## CaNi4O8 (R-3m), +1% biaxial strain in the (0001) plane
HSE results
highest spin magnetic moment among all atomic sites: 1.702 Bohr magnetons

## Pb₂MnTeO₆ (Fm3̄m, no. 225), same cell size and shape as Ba₂MnTeO₆
SCAN results
highest spin magnetic moment among all atomic sites: 4.528 Bohr magnetons

## Cd₄MnSeTe₄ (R3m, no. 160)
r²SCAN results
remark: not the ground state
highest spin magnetic moment among all atomic sites: 4.578 Bohr magnetons

## Fr₂MoOBr₅ (I4mm, no. 107)
HLE17 results
highest spin magnetic moment among all atomic sites: 0.983 Bohr magnetons

## MnHfF₆ (R3̄, no. 148)
HISS results
highest spin magnetic moment among all atomic sites: 4.504 Bohr magnetons

## MoInOCl4 (C2)
optPBE-vdW results
highest spin magnetic moment among all atomic sites: 0.774 Bohr magnetons

## ScV3O6 (R3)
HSE results
highest spin magnetic moment among all atomic sites: 1.675 Bohr magnetons

## Na₂InRhCl₆ (R3, no. 146), same cell size and shape as Na₂LiRhCl₆
HSE results
highest spin magnetic moment among all atomic sites: 1.694 Bohr magnetons

## perovskite RbVF₃
r²SCAN results
highest spin magnetic moment among all atomic sites: 2.422 Bohr magnetons

## CaMn2P2 (P-3m1), +0.75% uniaxial strain along [0001]
HSE results
highest spin magnetic moment among all atomic sites: 4.517 Bohr magnetons
experiment: CaMn2P2 (P-3m1): ordered moment = 4.2 μB (for Mn, give or take 0.5, at a low temperature, by neutron diffraction, on a single crystal)

## Ca₂CoZnO₂Se₂ (P3m1, no. 156)
optB88-vdW+U results
remark: not the ground state
highest spin magnetic moment among all atomic sites: 2.527 Bohr magnetons

## Mg₈Sr₃Er (P4̄m2, no. 115)
r²SCAN+SOC results
highest spin magnetic moment among all atomic sites: 2.594 Bohr magnetons
maximum absolute local orbital moment: 1.048 Bohr magnetons

## copper trifluoride (C2/m, no. 12), biaxial ε_∥ = -0.8%, (001) plane
PBEsol+D3(BJ) results
highest spin magnetic moment among all atomic sites: 0.147 Bohr magnetons

## CaMnSe₂O₈ (C2/m, no. 12)
LDA+U results
highest spin magnetic moment among all atomic sites: 4.509 Bohr magnetons

## AuCrO2 (R-3m), on the lattice of AuNiO2
HSE results
highest spin magnetic moment among all atomic sites: 2.614 Bohr magnetons

## NiPtF₆ (R3̄, no. 148), +1.5% biaxial strain parallel to (101̄0), zero out-of-plane strain
B1WC results
highest spin magnetic moment among all atomic sites: 1.763 Bohr magnetons